Simulation summary

anti-CdI2-type Ta2C
functional: PET-OMAD-S (machine-learned potential)
cell volume per atom: 13.6 Å^3/atom
experiment: volume = 13.77 Å³/atom (293 K, diffraction)

NaHF2 (R-3m, #166), at 6 GPa
functional: PBEsol
cell volume per atom: 10.4 Å^3/atom
experiment: NaHF2 (R-3m) at ambient pressure: volume = 11.98 Å³/atom (diffraction)

Zr4Al2CN (P-3m1, #164)
functional: r2SCAN
cell volume per atom: 16.9 Å^3/atom

WMoCV (P3m1)
functional: r2SCAN
cell volume per atom: 13.0 Å^3/atom